Computed values

With r²SCAN, we obtain for Ca1 O2 Sr1 (space group R-3m) a calculated Eg of 3.91 eV. With HSE, we obtain for Ta3NbO10 (space group Amm2) (+1.5% uniaxial strain along [100], other dimensions held) a calculated Eg of 4.09 eV. Calculations on Ga1 O3 Y1 (space group I4/mcm) with GGA-PBEsol yield a calculated Eg of 3.52 eV. Calculations on TiSi2 (space group I4/mmm) with GGA-PBEsol yield a calculated Eg of 0.00 eV. Measurements on TiSi2 (face-centred orthorhombic, Fddd) find a band gap of 0 eV (a metal, no gap). Calculations on In1 N6 Sc4 Y1 (space group P4mm) with r²SCAN yield a calculated Eg of 0.52 eV. With GGA-PBEsol, we obtain for SnHfO2S (space group P4/mmm) (at 6 GPa) a calculated Eg of 0.50 eV. Calculations on Si1 Sn1 (space group P6_3mc) with HSE yield a calculated Eg of 0.76 eV. Calculations on As2 Mg3 O2 Sr2 (space group I4/mmm) with HSE yield a calculated Eg of 1.97 eV. With LDA, we obtain for Ga3SbTe6 (space group R3m) a calculated Eg of 0.00 eV. Calculations on perovskite BaSnO3 with r2SCAN+D3(BJ) yield a calculated Eg of 1.49 eV. Measurements on it find a band gap of 3.1 eV (perovskite). Calculations on Ba1 O6 Sr1 Ti1 Zr1 (space group Pmm2) (+4.5% biaxial strain parallel to (001)) with rSCAN yield a calculated Eg of 2.52 eV. Calculations on Zn3SSe2 (space group Immm) with HSE yield a calculated Eg of 0.00 eV. Calculations on Ge1 N4 Sn2 (space group P2_1/m) (uniaxially strained by +3% along [001]) with B3LYP yield a calculated Eg of 2.12 eV. Calculations on In1 N3 Sc1 Y1 (space group P-3m1) (33% unlike-species pairs, P-3m1 ordering) with GGA-PBEsol yield a calculated Eg of 0.88 eV. Calculations on a nanosheet of Sb with HSE (remark: doubtful: the k-points may have missed a band edge, or a crossing of bands) yield a calculated Eg of 0.32 eV. With GGA-PBEsol, we obtain for Bi1 P3 Se2 Te4 (space group Imm2) (6 GPa) (remark: doubtful: it relaxed to a cell whose proportions differ from the given one's by over 8%) a calculated Eg of 0.00 eV. With GGA-PBEsol, we obtain for Ba1 O6 Pb1 Ti2 (space group Pmm2) a calculated Eg of 1.99 eV. Calculations on C1 In2 Mn6 N1 (space group P4/mmm) (-0.5% biaxial strain parallel to (001)) with GGA-PBEsol yield a calculated Eg of 0.00 eV. Calculations on B3 Cr2 W1 (space group Amm2) with PBE+rVV10L yield a calculated Eg of 0.00 eV. With GGA-PBEsol, we obtain for O6 Pb2 Sn1 Ti1 (space group P4mm) a calculated Eg of 0.88 eV. With HSE06@PBE, we obtain for Li7 Nb1 O6 (space group R3) a calculated Eg of 5.82 eV. Calculations on a sheet of ReNbS2Te2 (+3.6% biaxial strain in its plane) with HSE yield a calculated Eg of 0.76 eV. Calculations on a nanosheet of Ge1 Se1 (uniaxial ε = +1.5% along the shortest lattice translation) with GGA-PBE yield a calculated Eg of 0.93 eV. With LDA, we obtain for Ir1 Mo3 (space group Pmm2) a calculated Eg of 0.00 eV. Measurements on Ir1 Mo3 (Pm-3n) find a band gap of 0 eV (a metal, no gap). Calculations on Mg1 O2 Zn1 (space group R-3m) (uniaxially strained by -3% along [0001]) with GGA-PBEsol yield a calculated Eg of 2.68 eV. Experimentally, Mg0.5Zn0.5O (alloy) has a band gap of 4.5 eV (film, metastable solid solution). With r²SCAN, we obtain for Al1 Ga1 In2 O6 (space group R3) a calculated Eg of 2.81 eV. Calculations on B2 BeCo with LDA yield a calculated Eg of 0.00 eV. With PW91, we obtain for C5 Si4 Ta1 (space group R3m) a calculated Eg of 0.00 eV. Calculations on Al3 Lu1 O6 (space group R3) with HSE06@PBE yield a calculated Eg of 7.06 eV. With GLLB-SC, we obtain for rutile ZnF2 a calculated Eg of 6.63 eV. In the lab, it shows a band gap of 7.0 eV. With r²SCAN, we obtain for rutile TiO2 (space group P42/mnm) a calculated Eg of 2.24 eV. As measured, it has a band gap of 3.03 eV (rutile). Calculations on Ni1 Pt1 (space group Pm-3m) with WC yield a calculated Eg of 0.00 eV. Experimentally, Pt0.5Ni0.5 (alloy, disordered fcc, Fm-3m) has a band gap of 0 eV (a metal, no gap).